Calculated properties

PBEsol gives KCrTeO6 (P312) (at p = 5 GPa) a net spin moment of 0.11 μB/atom.
PBEsol gives YMnCoGe2 (I-4m2) a V/N of 15.8 Å^3/atom.
MACE-MPA-0+D3(BJ) (machine-learned potential) predicts that Cu4Sb4Se3STe4 (Pm) (-2% (001) biaxial strain) has a V/N of 24.0 Å^3/atom.
GFN1-xTB (tight binding) predicts that Ag4CuCl5 (R3m) (+1.6% biaxial strain in the (0001) plane) (remark: doubtful) has a mh* (harmonic average over directions) of 8.285 m₀.
r2SCAN predicts that Nb2Mo5 (C2/m) (+1.5% (001) biaxial strain) has a V/N of 16.5 Å^3/atom.
PBEsol gives TaRu7 (Fm-3m) an E_f of -0.02 eV per atom.
r2SCAN predicts that TiWMoSe6 (P3m1) (remark: doubtful: it includes the strain energy of another functional's geometry) has an E_f of -0.82 eV per atom.
SevenNet-0 (machine-learned potential) gives Sc4Sb2AsP (P-3m1) an elastic constant C44 of 32.34 GPa, a Poisson's ratio (Voigt–Reuss–Hill average) of 0.362, a polycrystalline longitudinal sound velocity of 4.660 km s⁻¹, a vt (polycrystal) of 2.168 km s⁻¹ and a ΘD (elastic) of 257.7 K.
vdW-DF3-opt2 gives Cd3Al2O6 (R3m) (on the lattice of Mg3Al2O6) a computed smallest direct gap of 0.433 eV.
PBEsol+SOC gives Ce2Se2BrCl (P-4m2) a net spin moment of 0.30 μB/atom.
TASK predicts that SbCr2AlO6 (R3) has a largest local magnetic moment (spin contribution) of 3.087 Bohr magnetons.
r2SCAN gives Ba2PtCuSb2 (P-6m2) (-3% biaxial strain in the (0001) plane) a V/N of 28.5 Å^3/atom.
HSE06 gives Zn2GaBiO6 (R3) a computed band-gap energy of 1.97 eV.
r2SCAN predicts that TiFeGa (I4mm) (remark: doubtful) has a density of states within about 0.2 eV of the Fermi energy of 0.347 states/eV per atom, an average Fermi velocity of 3.049 10⁵ m/s, a spin polarisation in the vicinity of the Fermi level of 9.72 %, a polycrystalline shear modulus in the Voigt-Reuss-Hill approximation of 69.41 GPa, a Hill Young's modulus EH of 175.8 GPa and an elastic constant C11 of 175.9 GPa.
HSE06 gives HfTa3O6 (R-3) (remark: doubtful: it includes the strain energy of another functional's geometry) an E_f of -2.83 eV per atom.
r2SCAN gives Ir4Co4Si3Ge (Pm) a net spin moment of 0.43 μB/atom.
TPSS predicts that HfAg5 (P4/mmm) has a density of states within about 0.2 eV of the Fermi energy of 0.527 states/eV per atom.
rev-vdW-DF2 gives Pd2CoSn (F-43m) (remark: doubtful: it includes the strain energy of another functional's geometry) an E_f of -0.17 eV per atom.
PBEsol predicts that Ag6Si2O7 (P2/c) has a median photon energy of the optical transitions of 4.491 eV.
vdW-DF2 gives Ti3HfCN3 (P4/mmm) a V/N of 11.0 Å^3/atom.
PET-MAD-S 1.6 (machine-learned potential) gives Ga2Al4N3P3 (P3m1) an elastic constant C44 of 60.55 GPa, a Poisson's ratio (Voigt–Reuss–Hill average) of 0.271, a theoretical Vickers hardness (Hv, empirical model) of 9.951 GPa, a polycrystalline longitudinal sound velocity of 7.726 km s⁻¹, a vt (polycrystal) of 4.329 km s⁻¹ and a ΘD (elastic) of 581.1 K.
PET-MAD-S 1.6 (machine-learned potential) predicts that CuHfN2 (I41/amd) has a compression modulus of 202 GPa.
LDA predicts that MgNi2 (Pnma) (on the lattice of MgPd2) has a net spin moment of 0.00 μB/atom.
PBEsol gives V2MoO8 (Cmm2) (-1% biaxial strain in the (010) plane) a V/N of 12.7 Å^3/atom. Measurements on unstrained V2MoO8 (Cmm2) find a volume of 13.18 Å³/atom (diffraction).
LDA predicts that WS2 (R-3m) has a computed band-gap energy of 0.00 eV. Experimentally, WS2 (phase not stated) has a band gap of 1.4 eV (bulk).
LDA predicts that AuCu3Sn4 (C2/m) (remark: doubtful: it includes the strain energy of another functional's geometry) has an E_f of -0.01 eV per atom.
r2SCAN gives Hf3Zr3Ru4Ir2 (P4/mmm) a V/N of 17.2 Å^3/atom.
vdW-DF-C09 gives In4NPAs2 (P3m1) (remark: doubtful: it includes the strain energy of another functional's geometry) an E_f of -0.03 eV per atom.
rev-vdW-DF2 gives LiH3NBr (P21) (remark: doubtful) a mh* (harmonic average over directions) of 1.466 m₀.
r2SCAN gives In2GaPBi2 (I-4m2) (+1.2% shear strain between [001] and [110]) an average distance from each atom to its closest neighbor of 2.678 Å, a shortest center-to-vertex distance in the In coordination polyhedron of 2.626 Å and a longest In–X distance (X = first-shell neighbor) of 2.879 Å.
LAK predicts that RbRuF6 (R-3m) has a largest local magnetic moment (spin contribution) of 2.297 Bohr magnetons.
PBEsol gives Ba3OS2 (P-3m1) (P3m1 ordering, 17% unlike pairs) an E_f of -2.24 eV per atom.